DFT results

Within LDA, Cu$_{2}$Al$_{5}$ (space group P-1) is found to have an a of 2.733 Å, a b-axis length of 6.013 Å, a lattice constant c of 6.505 Å, a ρ of 4.337 g cm⁻³, an average nearest-neighbor distance of 2.538 Å and a minimum interatomic distance of 2.522 Å.
O substituting for N (site 2 of 4) in Sc5AlN6 (space group P2/m) (1 in 12) was studied in PBEsol, where its substitution energy E$_{sub}$ equals -2.93 eV.
Li substituting for Ni in L11 NiCu (space group R-3m) (12.5% Li) was studied in PBEsol, where its mean density of states in a window of roughly ±0.4 eV centred on E$_{F}$ equals 0.819 states/eV per atom.
zinc-blende CdTe (space group F-43m) was studied in PBEsol, where its CBM effective mass equals 0.06 m₀. In the lab, it shows an electron mass of 0.11 m_e (298 K).
Lithium substituting for copper (LiCu) in CuSnO$_{2}$ (space group P4mm) (substituted fraction x = 1/8) was studied in PBE+D3(BJ) (remark: doubtful), where its mean density of states in a window of roughly ±0.4 eV centred on E$_{F}$ equals 0.453 states/eV per atom.
A neutral I vacancy (site 1 of 3) in NaAlI4 (space group Pnma) (24-atom cell) was studied in PBEsol, where its total spin moment per cell equals 1.005 Bohr magnetons and its maximum atom-resolved spin moment equals 0.178 Bohr magnetons.
Within optB88-vdW, the (001) FeSi-type RhSn surface (7.6 Å slab) is found to have a mean density of states in a window of roughly ±0.2 eV centred on E$_{F}$ of 0.596 states/eV per atom.
GaAlO$_{3}$ (space group R32) was studied in SevenNet-l3i5+D3(BJ) (machine-learned potential), where its formation enthalpy equals -2.50 eV per atom.
A nanosheet of Mn$_{2}$AsPS$_{6}$ was studied in PBEsol, where its maximum atom-resolved spin moment equals 1.936 Bohr magnetons.
Within PBEsol, the (010) Ca$_{2}$Si$_{2}$As$_{3}$Br$_{3}$ surface (space group Cm) (4.1 Å slab) is found to have a surface energy γ of 0.27 J/m².
A sheet of MoSeS was studied in rSCAN, where its electron affinity χ equals 3.94 eV.
Within r²SCAN, nitrogen substituting for oxygen (NO) (3-fold site) in monoclinic BaBiO$_{3}$ (space group C2/m) (16.7% N-doped) is found to have an a of 10.54 Å, a b-axis length of 6.129 Å, an average distance from the dopant site to its 2 nearest neighbors of 2.116 Å and a change in average atomic volume of -2.607 %.
Within PBEsol, PtCu$_{4}$ (space group Immm) is found to have an a of 2.664 Å, a b-axis length of 3.521 Å, a lattice constant c of 12.98 Å, a ρ of 12.26 g cm⁻³, an average nearest-neighbor distance of 2.511 Å and a minimum interatomic distance of 2.488 Å.
Within PBE, L10 PdPt is found to have a cell volume per atom of 15.4 Å³/atom.
Within PBE, a neutral Pd interstitial in Sr2PdO3 (space group Immm) (30-atom cell, from the pure elements) is found to have an E$_{f}$ of 3.20 eV.
the (100) IrSbS surface (space group Pmn2$_{1}$) (7.7 Å slab) was studied in PET-MAD-S 1.6 (machine-learned potential), where its surface energy γ equals 1.57 J/m².
Within MACE-MPA-0 (machine-learned potential), a neutral molybdenum vacancy (VMo) (site 1 of 3) in TaWMo$_{3}$P$_{5}$ (space group P3m1) (relative to the pure elements, supercell of 30 atoms) is found to have an E$_{f}$ of 1.81 eV.
Within LDA, the (010) C54 TiSi$_{2}$ surface (space group Fddd) (4.1 Å slab) is found to have a vacuum work function of 4.41 eV. Experiment gives TiSi2 (Fddd) a work function of 3.95 eV.
Within PBE, PtCuAl$_{4}$ (space group Cmme) is found to have a mean density of states in a window of roughly ±0.4 eV centred on E$_{F}$ of 0.381 states/eV per atom.
rutile (TiO$_{2}$) was studied in PBEsol+U, where its cell volume per atom equals 10.6 Å³/atom. Experimentally, it has a volume of 10.41 Å³/atom (diffraction).
A neutral gallium vacancy (VGa) in NaGaSe$_{2}$ (space group I4/mcm) (32-atom simulation cell) was studied in r²SCAN, where its mean outward displacement of first-shell atoms from the defect site equals 0.003 Å and its maximum change in position of a host atom equals 0.156 Å.
Zinc substituting for aluminum (ZnAl) in NbAl$_{12}$ (space group Im-3) (substituted fraction x = 1/24) was studied in TPSS, where its mean density of states in a window of roughly ±0.4 eV centred on E$_{F}$ equals 0.486 states/eV per atom.
Within PBE, Fe$_{2}$PtPd (space group P4/mmm) is found to have a magnetization M of 1.64 Bohr magnetons per atom.
Within PBE, Sn$_{4}$SeS$_{3}$ (space group Pm-3m) is found to have a maximum zone-centre vibrational frequency of the computational cell of 102.3 cm-1.
Within LDA, a nanosheet of BiSc$_{3}$Se$_{2}$Te$_{3}$S is found to have a calculated VBM–CBM gap of 0.75 eV.
Tin substituting for arsenic (SnAs) in cubic BAs (space group F-43m) (substituted fraction x = 1/27) was studied in mBJ (remark: doubtful: the moment doesn't fit the electron count, so bands are partly filled on this k-mesh), where its total spin moment per cell equals 0.738 Bohr magnetons and its maximum atom-resolved spin moment equals 0.130 Bohr magnetons.
Phosphorus substituting for germanium (PGe) in GeSi$_{5}$ (space group P-3m1) (substituted fraction x = 1/8) was studied in PBEsol, where its calculated energy gap between occupied and unoccupied states equals 0.000 eV.
the (11-20) Au$_{3}$AgIn surface (space group P3m1) (6.9 Å slab) was studied in PBE, where its vacuum work function equals 4.58 eV.
Within r²SCAN, phosphorus substituting for selenium (PSe) (6-fold site) in a sheet of Bi$_{3}$Se$_{4}$ (substituted fraction x = 1/16) (remark: doubtful) is found to have a mean density of states in a window of roughly ±0.4 eV centred on E$_{F}$ of 0.288 states/eV per atom.
A neutral interstitial fluorine atom (F$_\text{i}$) in Li$_{2}$HfMoO$_{6}$ (space group R3) (40-atom simulation cell) was studied in PBEsol, where its maximum change in position of a host atom equals 1.672 Å.
A neutral aluminum vacancy (VAl) (site 3 of 3) in GaAlN$_{2}$ (space group P3m1) (48-atom simulation cell) was studied in PBE, where its mean outward displacement of first-shell atoms from the defect site equals 0.234 Å and its maximum change in position of a host atom equals 0.252 Å.
Within PBEsol, the (11-20) surface of wurtzite InN (space group P63mc) (8.8 Å film) is found to have a VBM depth below vacuum of 5.39 eV.